{"compound": "H2O2SSc2Se", "space_group": "Pm", "method": "r2SCAN", "electron effective mass [m_e]": 1.94}
{"compound": "Al3GaN4", "space_group": "R3m", "system": "(0001)-plane biaxial strain: -2%", "method": "RS-DDH", "calculated smallest direct gap [eV]": 5.098, "experiment": "Al0.75Ga0.25N (alloy, wurtzite, P63mc): band gap = 5.25 eV (film, 300 K, deep-UV photoluminescence)"}
{"compound": "Al2GaN3", "space_group": "P6_3mc", "system": "(0001)-plane biaxial strain: +0.5%", "method": "PBEsol", "energy relative to the unstrained cell [meV/atom]": 0.701, "mean in-plane stress, positive in tension [GPa]": 2.207}
{"compound": "Ti2MoAl2", "space_group": "C2/m", "method": "HSEsol", "calculated band gap [eV]": 0.00}